Computed values

PBEsol gives Ti2Zr2O (P4/mmm) (+1.6% biaxial strain in the (110) plane) a mean atomic volume of 16.5 A^3/atom. r2SCAN predicts that Mn2Zr2CSn2 (No. 139) (remark: doubtful) has an orbital magnetic moment μL of the most magnetic species of 0.004 Bohr magnetons. PBEsol predicts that CsMnBiCl6 (No. 149) has a mean atomic volume of 33.9 A^3/atom. HSE06 predicts that cubic BaPbO3 has a density of states within about 0.2 eV of the Fermi energy of 0.075 states/eV per atom. SevenNet-l3i5 (machine-learned potential) predicts that AlIn2N2P (P3m1) (+1.12% shear strain between [11-20] and [1-100]) has a total energy per atom referenced to zero strain of 0.219 meV atom⁻¹ and a stress in shear of 0.380 GPa. r2SCAN gives LaAuSe2 (Pnnm) a theoretical minimum direct band gap of 1.934 eV. MS-PBEl predicts that YSiGe (No. 191) (remark: doubtful: it includes the strain energy of another functional's geometry) has a formation energy from the elements of -0.47 eV per atom. r2SCAN+D3(BJ)-ATM+SOC predicts that stannite Cu2HgGeS4 (No. 121) (-1% biaxial strain parallel to (100)) has a total energy per atom referenced to zero strain of 1.009 meV atom⁻¹ and an average in-plane stress (σxx + σyy)/2 (tensile > 0) of -0.824 GPa. r2SCAN+rVV10 predicts that Hf2FePtSb2 (I-42d) (+2.4% biaxial strain in the (001) plane) has a mean atomic volume of 20.3 A^3/atom. PBEsol gives MnCo2In3 (No. 123) a transverse sound velocity vt of the polycrystalline aggregate of 2.404 km/s and an elastic Debye temperature θD of 323.0 K. r2SCAN+D3(BJ) predicts that CaAsO3 (No. 148) has a theoretical minimum direct band gap of 2.355 eV. HSE06 gives CaK2Se2 (No. 164) (+0.8% biaxial strain parallel to (10-10)) (remark: doubtful) a hole effective mass mh* harmonically averaged over directions of 2.285 m_e. HSE06 predicts that Cd3Pb3S2Se4 (No. 156) (remark: doubtful) has a conduction-band effective mass of 0.85 m_e. PBEsol gives InAlPSb (No. 156) (at the lattice parameters of InGaPSb) a Voigt–Reuss–Hill shear modulus of 28.61 GPa, a VRH-averaged elastic modulus E of 74.38 GPa, a stiffness matrix element C11 of 103.9 GPa, a stiffness matrix element C12 of 45.42 GPa, a stiffness matrix element C13 of 33.25 GPa and a stiffness matrix element C33 of 125.7 GPa. r2SCAN+SOC gives CdLa5S8 (No. 82) a density of states within about 0.4 eV of the Fermi energy of 0.338 states/eV per atom. TM gives HgInAs (No. 12) (at the lattice parameters of HgInSb) a density of states within about 0.2 eV of the Fermi energy of 0.431 states/eV per atom. HSE06 predicts that Na2LaInSe4 (No. 10) (at the lattice parameters of Na2LaBiSe4) has a theoretical minimum direct band gap of 1.252 eV. LDA gives orthorhombic benzene (C6H6) (+1.5% biaxial strain parallel to (010)) a theoretical minimum direct band gap of 4.321 eV. As measured, unstrained C6H6 (Pbca) has a band gap of 7.6 eV (lower end of the quoted range of measured gaps). HSE06 predicts that TiNiAl6 (No. 5) has a mean atomic volume of 14.9 A^3/atom. r2SCAN predicts that Ru2Co3Ni (No. 6) (under 1.5 GPa) has a mean atomic volume of 11.7 A^3/atom. HSE06 predicts that SrBi2O6 (P-31m) has a unit-cell edge length a of 5.551 Å, a c of 5.395 Å, a density of 6.939 g cm⁻³, an average nearest-neighbour interatomic distance of 2.152 Å, a shortest Sr–neighbor distance in the first coordination shell of 2.575 Å and a largest Sr–ligand distance in the first coordination shell of 2.575 Å. As measured, it has a = 5.541, c = 5.34 Å (diffraction). r2SCAN gives Cr2MoVN4 (No. 187) (ordering with P-6m2 symmetry, 9% of pairs unlike) a formation energy from the elements of -0.67 eV per atom. PBEsol gives LiVSe2 (No. 160) a lowest Γ-point phonon frequency excluding acoustic modes (imaginary reported as negative) of 152.7 cm-1. HSE06 gives LiLa2NbO6 (No. 14) a shortest La–neighbor distance in the first coordination shell of 2.379 Å and a largest La–ligand distance in the first coordination shell of 2.828 Å. r2SCAN predicts that FeGe2 (No. 140) (remark: doubtful) has a mean atomic volume of 14.4 A^3/atom. ωB97X predicts that IrAuS4 (No. 10) has a theoretical minimum direct band gap of 6.044 eV. mBEEF gives CSe2 (P-3m1) (remark: doubtful: it includes the strain energy of another functional's geometry) an energy relative to the Pnma phase of 920.5 meV atom⁻¹. WC predicts that MgSbTe2Br (No. 12) has a theoretical minimum direct band gap of 1.217 eV. r2SCAN predicts that RuNiCu5Al (No. 25) has a unit-cell edge length a of 4.164 Å, a unit cell dimension b of 5.162 Å, a c of 4.446 Å, a density of 8.767 g cm⁻³, an average nearest-neighbour interatomic distance of 2.505 Å and a shortest Al–neighbor distance in the first coordination shell of 2.537 Å. SevenNet-0 (machine-learned potential) gives Cs2Zn2BiP (No. 187) a compression modulus of 21 GPa. HSE06 predicts that Sc7Ni2Te2 (Imm2) (-1.5% uniaxial strain along [100]) has a mean atomic volume of 21.4 A^3/atom. DD-RSH-CAM predicts that Ba3Sr2PbO6 (No. 5) has a theoretical E_gap of 4.33 eV.